Simulation summary

## CoFe in R-3m, (11-20) surface, 5.1 Å film
DFT-PBE results
computed band gap: 0.00 eV
observed: bulk CoFe (phase not stated): band gap = 0 eV (metallic, no gap)

## hcp Co(10-10) in No. 194, 12.8 Å film
DFT (r2SCAN) results
computed band gap: 0.00 eV
observed: bulk Co (P63/mmc): band gap = 0 eV (a metal, no gap)

## Ti3GeO8 in No. 3
DFT-PBEsol results
computed band gap: 2.13 eV

## NbAlBa2O6 in No. 123
DFT (r2SCAN) results
computed band gap: 0.70 eV

## Pb2SSe(11-20) in No. 166, 10.8 Å film
DFT-PBE results
remark: doubtful: the gap is so narrow that the bands may be crossed or inverted
computed band gap: 0.13 eV
observed: bulk PbS0.5Se0.5 (alloy, Fm-3m): band gap = 0.33 eV (300 K)

## Zn3CaO4 in No. 38
HSE06@PBE results
computed band gap: 2.89 eV

## GaInN2(010) in No. 26, 11.8 Å film
HSE06@PBE results
computed band gap: 1.28 eV
observed: In0.5Ga0.5N (alloy, wurtzite, P63mc): band gap = 1.75 eV (film, 295 K, optical absorption)

## NbScS4 in No. 10, atomically thin sheet, 2 layers
rev-vdW-DF2 results
computed band gap: 0.00 eV

## ZrHfSrBaO6 in No. 47
PW91 results
computed band gap: 3.32 eV

## Ge2SeTe in Cm, (010) surface, 8.1 Å film
WC results
computed band gap: 0.86 eV

## alpha-TeO2
HSE06@PBE results
computed band gap: 3.99 eV
observed: optical gap = 3.5 eV

## zinc-blende HgSe in No. 216
optB88-vdW results
computed band gap: 0.00 eV
observed: band gap = 0.0 eV (zero-gap material)

## ZnCdMg2O4(010) in No. 38, 16.0 Å film
DFT-PBE results
computed band gap: 0.98 eV

## ZrCl2, atomically thin sheet
HSE06@PBE results
computed band gap: 1.54 eV

## rutile-type CaBr2 in P42/mnm, (001) surface, 4.4 Å film
SCAN results
computed band gap: 5.39 eV

## Al3Cu4(11-20) in No. 166, 4.0 Å film
RPBE results
computed band gap: 0.00 eV
observed: bulk Al3Cu4 (monoclinic): band gap = 0 eV (metallic, no gap)